Computed values

| formula | space group | case | observed | theory | result |
|---|---|---|---|---|---|
| cubic Cd1 Pd7 | Fm-3m | - | - | MS-B86bl | computed E_gap 0.00 eV |
| hexagonal Cu1 Ni1 Y1 | P-6m2 | - | - | DFT-r2SCAN | N(E) within ~0.2 eV of EF 0.659 states/eV per atom; average Fermi velocity 4.158 10⁵ m/s; unscreened plasma energy averaged over polarisation directions 4.683 eV; ab-plane unscreened plasma frequency 4.930 eV; intraband plasma frequency ωp (E ∥ c) 4.145 eV; direction-averaged resistivity scaling figure of merit (ρ0λ) 11.14 10⁻¹⁶ Ω m² |
| Zn2PSe4 | I-42m | - | - | DFT-PBEsol | atomic volume 22.8 Å³ per atom |
| GaSbO4 | F-43m | - | - | WC | elastic constant C11 93.17 GPa; elastic constant C12 76.59 GPa |
| monoclinic Al2 S4 Te1 | C2/m | - | - | PET-MAD-S 1.6+D3(BJ) (machine-learned potential) | ΔHf -0.91 eV/atom |
| orthorhombic Ca1 Mg2 O4 Zn1 | Pmm2 | - | - | DFT (LDA) | largest normal-mode wavenumber at the simulation cell's Brillouin-zone center 578.4 cm^-1; mixing energy relative to CaMgO2 and ZnMgO2 in the Pmmn structure 28.96 meV per atom |
| orthorhombic Ag1 Pd1 Rh1 Ta1 | Pmmm | - | - | HSE12 | softest optical mode frequency at q = 0 (negative if unstable) 75.11 cm^-1 |
| rhombohedral Ba3 O8 V2 | R-3m | at 4 GPa | Ba3 O8 V2 (R-3m) at ambient pressure: optical gap 3.57 eV (powder, diffuse reflectance edge) | DFT (LDA) | computed minimum direct band gap 3.997 eV |